{"formula": "manganese thiophosphate", "case": "isolated sheet", "xc": "HSEsol", "remark": "not the ground state", "theoretical band-gap energy [eV]": 1.86}
{"formula": "Sn4Se3S", "sg": "Pm-3m", "xc": "HSE06@PBE", "remark": "doubtful: the step to a band edge, which was taken from another method's bands, may not hold here", "theoretical band-gap energy [eV]": 0.00, "observed": "Sn4Se3S (alloy, Pnma): band gap 0.94 eV (300 K)"}
{"formula": "Zr2Ti3N5", "sg": "I4/mmm, tetragonal", "case": "(001) biaxial strain, ε = -1.5%", "xc": "PBEsol", "theoretical band-gap energy [eV]": 0.00}
{"formula": "CaPbZrTiO6", "sg": "Pm", "case": "+1% biaxial strain in the (010) plane", "xc": "SCAN", "theoretical band-gap energy [eV]": 3.33}
{"formula": "GeSiO4", "sg": "Cc, monoclinic", "case": "+1.6% equibiaxial strain in (001), other strain components zero", "xc": "PBE", "theoretical band-gap energy [eV]": 4.10}
{"formula": "Sr2GeCrO6", "sg": "P-3m1, trigonal", "xc": "HSE03", "theoretical band-gap energy [eV]": 0.00}
{"formula": "BaPbNb2O6", "sg": "P4/mmm, tetragonal", "xc": "LDA", "theoretical band-gap energy [eV]": 0.00}
{"formula": "GaAlN2", "sg": "P3m1, trigonal", "case": "(0001) biaxial strain, ε = +0.5%", "xc": "PBE", "theoretical band-gap energy [eV]": 2.67}
{"formula": "NiAs-type MgSe", "sg": "P63/mmc", "xc": "GW (G0W0 from PBE)", "theoretical band-gap energy [eV]": 3.57, "observed": "MgSe (zinc blende, F-43m): band gap 4.05 eV (300 K)"}
{"formula": "CaZnO2", "sg": "R3m, rhombohedral", "xc": "HSE06@PBE", "theoretical band-gap energy [eV]": 3.20}
{"formula": "Na3CuI4", "sg": "R-3m", "case": "at 2 GPa", "xc": "HSEsol", "theoretical band-gap energy [eV]": 3.37}
{"formula": "Sb3AsSe3", "sg": "R3m, rhombohedral", "case": "uniaxially strained by +2.4% along [1-100]", "xc": "LDA", "theoretical band-gap energy [eV]": 0.80}
{"formula": "ZrMn4Al8", "sg": "I4/mmm, tetragonal", "case": "under 8 GPa pressure", "xc": "vdW-DF-cx", "theoretical band-gap energy [eV]": 0.00}
{"formula": "Pb2SnTiO6", "sg": "Pm, monoclinic", "xc": "PBE", "theoretical band-gap energy [eV]": 1.87}
{"formula": "In3AlP4", "sg": "P-43m", "case": "+2.4% biaxial strain in the (001) plane", "xc": "PBE0@PBE", "theoretical band-gap energy [eV]": 2.24, "observed": "In3AlP4 (alloy, P63mc): band gap 2.05 eV (nanostructure, 300 K, cathodoluminescence)"}
{"formula": "M'-yttrium orthotantalate", "case": "initial space group P2/c", "xc": "PBEsol", "theoretical band-gap energy [eV]": 3.97, "observed": "optical gap 5.1 eV (at an unstated temperature, from absorption and luminescence, on a powder)"}
{"formula": "Ga2TeSe", "sg": "P-6m2", "case": "at 4 GPa", "xc": "GW (G0W0 from PBE)", "remark": "doubtful: the step to a band edge, which was taken from another method's bands, may not hold here", "theoretical band-gap energy [eV]": 0.59, "observed": "GaTe0.5Se0.5 (alloy, monoclinic, C2/m): band gap 1.8 eV (nanostructure, photoluminescence)"}
{"formula": "SbB5P6", "sg": "Amm2, orthorhombic", "case": "lattice fixed to that of AlB5P6", "xc": "rev-vdW-DF2", "theoretical band-gap energy [eV]": 0.00}
{"formula": "lithium metagallate", "sg": "P4/mmm, tetragonal", "xc": "HSE06@PBE", "theoretical band-gap energy [eV]": 3.26, "observed": "LiGaO2 (Pna21): band gap 5.2 eV"}
{"formula": "Pt2SSe3", "sg": "Pm, monoclinic", "case": "ordered, space group Pm, 42% unlike pairs", "xc": "r²SCAN+D3(BJ)", "theoretical band-gap energy [eV]": 0.00}
{"formula": "HfZr3S8", "sg": "P-4m2, tetragonal", "xc": "HSE06@PBE", "theoretical band-gap energy [eV]": 1.94}
{"formula": "TaV4CN4", "sg": "P3m1, trigonal", "xc": "revPBE", "theoretical band-gap energy [eV]": 0.00}
{"formula": "CuO", "sg": "P63/mmc", "xc": "optB86b-vdW", "theoretical band-gap energy [eV]": 0.00}
{"formula": "mercury gallium sulfide", "sg": "Ama2, orthorhombic", "xc": "HSE06@PBE", "theoretical band-gap energy [eV]": 1.61, "observed": "HgGa2S4 (defect chalcopyrite, I-4): band gap 2.84 eV (298 K)"}
{"formula": "rock-salt CaTe", "sg": "Fm-3m", "xc": "revPBE", "theoretical band-gap energy [eV]": 1.70, "observed": "optical gap 4.1 eV"}
{"formula": "Ag2PdPbO4", "sg": "I-4m2, tetragonal", "case": "under 3 GPa pressure", "xc": "PBEsol", "theoretical band-gap energy [eV]": 0.00}
{"formula": "HfZrO4", "sg": "Pc", "case": "+2% biaxial strain in the (010) plane", "xc": "HSE06@PBE", "theoretical band-gap energy [eV]": 5.81}
{"formula": "wurtzite zinc monoselenide", "case": "(0001) biaxial strain, ε = -2%", "xc": "LDA", "theoretical band-gap energy [eV]": 0.94, "observed": "unstrained ZnSe (wurtzite, P63mc): band gap 2.8 eV (0 K, direct)"}
{"formula": "PtS", "sg": "P42/mmc", "case": "-0.75% biaxial strain in the (001) plane", "xc": "PBE0@PBE", "theoretical band-gap energy [eV]": 2.25, "observed": "unstrained PtS (tetragonal, B17, P42/mmc): optical gap 0.8 eV (polycrystal)"}
{"formula": "AlBAs2", "sg": "R3m, rhombohedral", "xc": "GLLB-SC", "theoretical band-gap energy [eV]": 0.90}
{"formula": "silicon(IV) oxide", "sg": "P6_322, hexagonal", "xc": "SCAN", "theoretical band-gap energy [eV]": 6.10, "observed": "SiO2 (phase not stated): band gap 9.0 eV (300 K)"}
{"formula": "A-type scandium sesquioxide", "xc": "HSE06", "theoretical band-gap energy [eV]": 5.16, "observed": "Sc2O3 (cubic, Ia-3): band gap 6.0 eV"}